With HISS, we obtain for Bi2Li2Rb3K in Pm a compression modulus of 13 GPa.
With DFT (LDA), we obtain for Bi3Sb2Te in P-3m1 a calculated band-gap energy of 0.00 eV.
With hybrid DFT (HSE06), we obtain for SiPtO4 in I4_1md a ΔHf of -1.58 eV per atom.
Calculations on NiCu2Y6Mg3 in Cmmm with PET-OMat-S (machine-learned potential) yield an average volume per atom of 23.9 Å³ per atom.
With optB86b-vdW, we obtain for SrPbHf2O6 in Imm2 (-2% uniaxial strain along [001]) a calculated direct band gap of 3.751 eV.
Calculations on PtAgNaF6 in P312 with DFT (PBEsol) yield a G_VRH of 7.79 GPa, an aggregate Young's modulus Y (VRH) of 21.27 GPa, an elastic modulus C11 of 54.80 GPa, an elastic modulus C12 of 37.43 GPa and an elastic modulus C13 of 16.30 GPa.
With HISS, we obtain for SnGe2Pb5 in R3m a calculated band-gap energy of 0.00 eV.
With WC, we obtain for orthorhombic copper germanium selenide ((010)-plane biaxial strain: +0.5%) an electronic density of states near the Fermi level (within about 0.2 eV) of 0.166 states/eV per atom.
With hybrid DFT (HSE06), we obtain for In3NaP2Te2 in P-4m2 (with the lattice vectors of NaIn3P2Se2) an average nearest-neighbor distance of 2.602 Å and a mean distance d_avg of the 4 nearest atoms from the Te site of 2.780 Å.
Calculations on ScSeF in C2/m with rVV10 yield a lowest optical phonon frequency at Γ (imaginary shown as negative) of 85.72 cm⁻¹.
Calculations on Ti2HfSiO8 in Cmm2 (P = 3 GPa) with r2SCAN+D3(BJ)-ATM yield an average volume per atom of 10.1 Å³ per atom.
With PET-OMAD-S (machine-learned potential), we obtain for Sn2RbCsO3 in R-3m a lowest optical phonon frequency at Γ (imaginary shown as negative) of 45.23 cm⁻¹.
Calculations on BeMg3Te4 in P-43m with BLYP yield an average volume per atom of 32.5 Å³ per atom.
Calculations on BiBa4Sb3O10 in P1 with DFT (PBEsol) yield a ΔHf of -2.08 eV per atom.
With PET-MAD-S 1.6 (machine-learned potential), we obtain for Ta2NbC2Si in I4mm (remark: without LO-TO splitting) an ω_max(Γ) of 618 cm⁻¹.
Calculations on PtV5 in Cmmm with PET-OMat-S (machine-learned potential) yield an average volume per atom of 13.7 Å³ per atom.
Calculations on Zn3CdTe4 in P-43m with TPSSh yield an average volume per atom of 30.2 Å³ per atom.
With hybrid DFT (HSE06), we obtain for Zr2FeLiO6 in R3 an ω_max(Γ) of the simulation cell of 715.6 cm⁻¹ and a maximum local spin moment of 4.189 μ_B.
With BLYP, we obtain for GaNiPdTi in F-43m (remark: doubtful: it includes the strain energy of another functional's geometry) a ΔHf of -0.45 eV per atom.
Calculations on L10 PtV ((001)-plane biaxial strain: -1%) with r2SCAN-L yield an average volume per atom of 14.1 Å³ per atom. Measurements on unstrained PtV (P4/mmm) find a volume of 14.08 Å³/atom (diffraction).
Calculations on SnPb2SSe2 in P-3m1 ((10-10)-plane biaxial strain: -1%) with DFT (PBEsol) yield a lowest optical phonon frequency at Γ (imaginary shown as negative) of 48.09 cm⁻¹.
With DFT (r2SCAN), we obtain for CaCoMnGe2 in I-4m2 (+0.5% biaxial strain in the (001) plane) a magnetization M of 0.97 μB/atom.
Calculations on Pd10NbTa in C2/m with DFT (PBEsol) yield an electronic density of states near the Fermi level (within about 0.4 eV) of 0.574 states/eV per atom, a G_VRH of 89.03 GPa, an aggregate Young's modulus Y (VRH) of 234.7 GPa, a polycrystalline Poisson's ratio ν (Hill average) of 0.318, an isotropic aggregate VP of 5.173 km/s and an aggregate shear-wave velocity VS of 2.673 km/s.
Calculations on TaMo2W3 in P4/mmm (on the lattice of TaNb2W3) with DFT (PBEsol) yield an electronic density of states near the Fermi level (within about 0.2 eV) of 0.461 states/eV per atom, a free-carrier plasma energy averaged over all directions of 6.699 eV, a basal-plane Drude plasma energy ħω_p of 6.751 eV, a c-axis Drude plasma frequency of 6.592 eV, an orientationally averaged ρλ figure of merit of 9.284 10⁻¹⁶ Ω m² and a ρλ perpendicular to the c-axis of 9.336 10⁻¹⁶ Ω m².